Simulation summary

When the (010) facet of ordered Hg0.2Zn0.8Se0.2Te0.8 (space group Cm) (film thickness 6.4 Å) is calculated with r2SCAN+rVV10, the EA is 3.53 eV.
We ran r²SCAN on the (100) facet of Ag2BGaS4 (space group I-4) (film thickness 5.5 Å) and found that its EA is 3.74 eV.
When a sheet of Sb6S2Se2Te5 (space group C2/m) (1 layer) is calculated with r2SCAN+D3(BJ), the EA is 4.35 eV.
When a sheet of GeSe (space group R-3m) (1 layer) is calculated with LDA (remark: doubtful), the EA is 3.45 eV. In the lab, GeSe (Pnma) shows an electron affinity of 4.27 eV (ionisation energy less the band gap).
When the (010) facet of ordered Sc0.25In0.25Ga0.5N (space group C2/m) (film thickness 7.8 Å) is calculated with HSE, the EA is 4.30 eV.
We ran HSE on the (010) surface of Sc2Te3 (space group Immm) (11.5 Å film) and found that its EA is 4.25 eV.
When the (110) facet of AsPSr2Zn (space group Cmc2_1) (film thickness 4.1 Å) is calculated with HISS, the EA is 1.85 eV.
We ran HISS on the (110) facet of Al2SSi (space group I-42d) (film thickness 15.7 Å) and found that its EA is 4.28 eV.
When the (100) facet of Rh2O3(II)-type Ga2O3 (film thickness 3.7 Å) is calculated with GGA-PBEsol, the EA is 4.79 eV. When Ga2O3 (C2/m) is measured, the electron affinity is 4 eV (single crystal, (100) face, photoemission spectroscopy).
When the (010) facet of Cd2ORb2Se2 (space group C2/m) (film thickness 10.6 Å) is calculated with r2SCAN+D4, the EA is 2.82 eV.
We ran GGA-PBEsol on the neutral Cl vacancy (V_Cl) (1-fold site) in a sheet of AgAuCl4 (36-atom simulation cell) and found that its EA is 6.10 eV.
We ran sX-LDA on the (0001) facet of hexagonal Br3La (space group P6_3/m) (film thickness 15.6 Å) and found that its EA is 3.11 eV.
We ran rev-vdW-DF2 on the (010) facet of Ag2GeS3 (space group Cc) (film thickness 12.1 Å) and found that its EA is 4.70 eV.
We ran HSE12s on the (11-20) surface of PbHfO3 (space group R-3) (11.3 Å film) and found that its EA is 2.25 eV.
We ran optB86b-vdW on the (010) facet of Mg2O4Zr (space group C2/m) (film thickness 8.3 Å) and found that its EA is 2.68 eV.
We ran LDA on the (11-20) facet of Li4N2Zn (space group R-3m) (film thickness 9.0 Å) and found that its EA is 2.93 eV.
We ran LDA on the (110) facet of Br2Zn (space group I-42d) (film thickness 8.2 Å) and found that its EA is 4.00 eV.
When a free-standing 2D crystal of CrCu2S4 (space group P-42m) (3-layer) is calculated with mTASK, the EA is 5.02 eV.
When the (100) facet of ordered CuIn0.5Al0.5S2 (space group I-42m) (film thickness 8.1 Å) is calculated with r²SCAN, the EA is 4.21 eV.
When a (010) film of LaPTe (about 8 Å thick (on the ordered crystal's own axes), with Se for the outermost Te) is calculated with r²SCAN, the EA is 4.10 eV.
We ran HISS on the (100) facet of As2Ga4NP (space group I-42m) (film thickness 13.3 Å) and found that its EA is 4.31 eV.
When the (001) surface of ferberite (FeWO4) (space group P2/c) (9.8 Å film) is calculated with GGA-PBEsol (remark: doubtful: this method may have relaxed the cell to another structure than the given one), the EA is 5.91 eV.
We ran GGA-PBEsol on the (010) facet of AgRb2S4Ta (space group Fddd) (film thickness 6.8 Å) and found that its EA is 2.41 eV.
When the (10-10) facet of BiK2Na (space group P6_3/mmc) (film thickness 4.9 Å) is calculated with HISS, the EA is 1.49 eV.